Computed values

We ran r²SCAN on hcp La (P63/mmc) (+0.8% biaxial strain in the (0001) plane) and found that its atomic volume is 38.4 Å³ per atom. Experiment gives unstrained La (Fm-3m) a volume of 37.13 Å³/atom (diffraction).
When ordered Hf0.5Ti0.5O2 (P-4m2, No. 115) is calculated with GGA-PBE, the atomic volume is 10.7 Å³ per atom.
We ran GGA-PBE on CuGaSeTe (Cc, No. 9) (biaxially strained by +1% in the (100) plane) and found that its atomic volume is 25.8 Å³ per atom.
When HfSiC2 (R3m, No. 160) is calculated with GGA-PBEsol, the atomic volume is 13.0 Å³ per atom.
We ran PET-OMAD-S (machine-learned potential) on Zr4HfO10 (R-3m) (+2% biaxial strain in the (0001) plane) and found that its atomic volume is 10.9 Å³ per atom.
We ran GGA-PBEsol on ordered Si0.5Ge0.5 (Pmma, No. 51) and found that its atomic volume is 21.4 Å³ per atom.
We ran r²SCAN on Pb2BiTaO6 (P4/mmm, No. 123) (P = 9 GPa) and found that its atomic volume is 14.3 Å³ per atom.
When Y2ScAlO6 (P4/mmm, No. 123) is calculated with GGA-PBE, the atomic volume is 11.6 Å³ per atom.